ZnSiS3, 2D form | DFT-HSE06 (remark: doubtful: this k-mesh is coarse for a metal) | work function φ: 5.30 eV
ScSi2TaO8 (space group I-4m2, #119), (110) biaxial strain, ε∥ = +1.5%, ε⊥ = 0 | DFT-PBEsol (remark: doubtful) | electron effective mass m*: 1.57 m_0
Sc2AlGaP4 (space group P4/mmm, #123) | PET-MAD-S 1.6 (machine-learned potential) | elastic stiffness c44: 32.60 GPa
Cd8SSe4Te3 (space group P3m1, #156) | rSCAN | calculated smallest valence-to-conduction band gap at the same k-point: 0.376 eV
Zr2Si2SO7 (space group Cm) | DFT (LDA) | electron effective mass m*: 1.73 m_0
wurtzite-derived zinc silicon nitride | DFT-r2SCAN | average volume per atom: 10.3 Å³ per atom
Ge3Si (space group P3m1, #156), -1% [0001] uniaxial strain | DFT-PBEsol | strain averaged over the two transverse directions: 0.146 %
Ge2Bi2Te5 (space group Cm, #8), +1% equibiaxial strain in (010) | optB88-vdW | E_strain: 1.238 meV/atom | ⟨σ∥⟩ (tension positive): 0.556 GPa
Ge2Au2Te5 (space group P-3m1), P-3m1 order with 0% unlike pairs | DFT-PBE (remark: doubtful: it includes the strain energy of another functional's geometry) | enthalpy of formation: -0.02 eV per atom
YAl2Ge2 (space group P-3m1, #164) | DFT-PBEsol | average volume per atom: 20.4 Å³ per atom [experimental value: volume = 20.52 Å³/atom (diffraction)]
MgZnO2 (space group Ima2, #46), +2.25% [010] uniaxial strain | DFT-PBEsol | average volume per atom: 11.9 Å³ per atom
ZnWO4 (space group P2/c), +1% biaxial strain in the (001) plane, other dimensions held | DFT-PBE | electron effective mass m*: 1.25 m_0
α-gallium mononitride, +1% [0001] uniaxial strain | PBE+D3(BJ)+SOC | calculated smallest valence-to-conduction band gap at the same k-point: 1.961 eV [experimental value: unstrained GaN (wurtzite, P63mc): band gap = 3.45 eV (298 K)]
WMo3Si8 (space group C2/m) | SevenNet-l3i5 (machine-learned potential) | incompressibility: 206 GPa
CdAl2Se2Te2 (space group P1, #1) | MS2 (remark: doubtful: it includes the strain energy of another functional's geometry) | enthalpy of formation: -0.63 eV per atom
WMoTe4 (space group P-6m2, #187) | PW91 (remark: doubtful) | hole effective mass (harmonic mean over directions): 0.549 m_0
GeSi5C5Sn (space group Pm, #6), -2% equibiaxial strain in (001) | PBE+D3(BJ) | average DOS within approximately ±0.4 eV of the Fermi level: 0.126 states/eV per atom | E_strain: 10.40 meV/atom | ⟨σ∥⟩ (tension positive): -6.660 GPa
CuAlNBr (space group I212121), +1.6% biaxial strain in the (001) plane, other dimensions held | PET-MAD-S 1.6 (machine-learned potential) | E_strain: 6.219 meV/atom | ⟨σ∥⟩ (tension positive): 3.667 GPa
AlIn3PAs3 (space group Pm, #6), P = 4.5 GPa | DFT-PBE (remark: doubtful) | hole effective mass (harmonic mean over directions): 0.112 m_0
TaNb3As2Bi2 (space group Pmm2) | SevenNet-l3i5 (machine-learned potential) (remark: doubtful: it relaxed to a cell whose proportions differ from the given one's by over 8%; without LO-TO splitting) | ω_max(Γ): 261 cm-1
Co5Cu (space group P-62m, #189), +1.2% [1-100] uniaxial strain | DFT-PBEsol | average volume per atom: 10.5 Å³ per atom
Ga4NP2As (space group Amm2, #38), P = 8 GPa | DFT-PBEsol (remark: doubtful: the result may have an error that comes from the set-up or the analysis) | average distance from the Ga site to its first coordination shell: 2.149 Å
BiCl3, sheet, -1.6% uniaxial strain in its plane, at right angles to a shortest lattice vector | PET-MAD-S 1.6+D3(BJ) (machine-learned potential) | E_strain: 0.388 meV/atom | σ2D (uniaxial, tensile positive): -0.141 N/m
LaYAl2O6 (space group P4/mmm, #123) | MACE-MPA-0 (machine-learned potential) (remark: without LO-TO splitting) | ω_max(Γ): 739 cm-1